At the r²SCAN level, CaLaTa2O6 (calcium lanthanum tantalum oxide) in #225 (remark: doubtful: it includes the strain energy of another functional's geometry) shows a ΔE_f of -3.01 eV atom⁻¹.
Measurements on NiGa (Pm-3m) find a formation enthalpy of -89.7 kJ/mol (give or take 0.02, by high-temperature direct synthesis calorimetry). According to PET-OMat-S (machine-learned potential), B2 NiGa in #221 has a ΔE_f of -0.35 eV atom⁻¹.
At the MACE-MPA-0 (machine-learned potential) level, SnCd3Se2Te2 in #12 shows a ΔE_f of -0.39 eV atom⁻¹.
According to GGA-PBEsol, InAlAsSb in Pm has a ΔE_f of -0.16 eV atom⁻¹.
At the PET-MAD-S 1.6 (machine-learned potential) level, Al5PAs4 in R3m shows a ΔE_f of -0.63 eV atom⁻¹.
At the vdW-DF2 level, Ag3SI in #221 shows a ΔE_f of -0.31 eV atom⁻¹.
At the GGA-PBEsol level, intermetallic Mn2Fe3 in #12 (remark: doubtful: it includes the strain energy of another functional's geometry) shows a ΔE_f of 0.09 eV atom⁻¹.
At the GGA-PBE level, PtTl2 in I4/mcm shows a ΔE_f of -0.06 eV atom⁻¹.
According to PET-OMat-S (machine-learned potential), HfZrNbN3 in P-3m1 (P-3m1 order with 33% unlike pairs) has a ΔE_f of -1.54 eV atom⁻¹.
According to SevenNet-l3i5+D3(BJ) (machine-learned potential), KYF2I2 in #160 has a ΔE_f of -2.59 eV atom⁻¹.
According to GGA-PBE, Co20Zn3C6 (cobalt zinc carbide) in #225 has a ΔE_f of 0.09 eV atom⁻¹.
According to GGA-PBE, intermetallic LaAg2 in #191 has a ΔE_f of -0.27 eV atom⁻¹.
At the GGA-PBEsol level, Mg2SnO4 (magnesium tin oxide) in #55 shows a ΔE_f of -2.35 eV atom⁻¹.
At the r2SCAN+rVV10 level, La2ScO2 in I4/mmm (remark: doubtful: it includes the strain energy of another functional's geometry) shows a ΔE_f of -2.23 eV atom⁻¹.
According to MACE-MPA-0 (machine-learned potential), Zr2Ge2TeO in #99 has a ΔE_f of -1.03 eV atom⁻¹.
In experiments on Zn3Sb2 (phase not stated), the formation enthalpy is -30.5 kJ/mol (298 K). At the GGA-PBE level, Zn3Sb2 in Pn-3m shows a ΔE_f of 0.26 eV atom⁻¹.
At the PBE+D3(BJ) level, TiPtS4 in P2/m shows a ΔE_f of -0.85 eV atom⁻¹.
At the r²SCAN level, NiV2 in Fm-3m (remark: doubtful: it includes the strain energy of another functional's geometry) shows a ΔE_f of 0.47 eV atom⁻¹.
According to GGA-PBE, CdZnO2 (cadmium zinc oxide) in #156 has a ΔE_f of -1.18 eV atom⁻¹.
At the r2SCAN+rVV10 level, MoReTe4 (molybdenum rhenium telluride) in #12 (remark: doubtful: it includes the strain energy of another functional's geometry) shows a ΔE_f of -0.08 eV atom⁻¹.
At the GGA-PBEsol level, PbAl2TiO6 in I-42m shows a ΔE_f of -2.48 eV atom⁻¹.
At the DFT-LDA level, ScPb2NbO6 (scandium lead niobium oxide) in #25 (remark: doubtful: it includes the strain energy of another functional's geometry) shows a ΔE_f of -2.62 eV atom⁻¹.
At the GGA-PBEsol level, Hf5SiN8 in #82 (remark: doubtful: it includes the strain energy of another functional's geometry) shows a ΔE_f of -1.41 eV atom⁻¹.
According to GGA-PBE, ZnZrO3 in R3c has a ΔE_f of -2.55 eV atom⁻¹.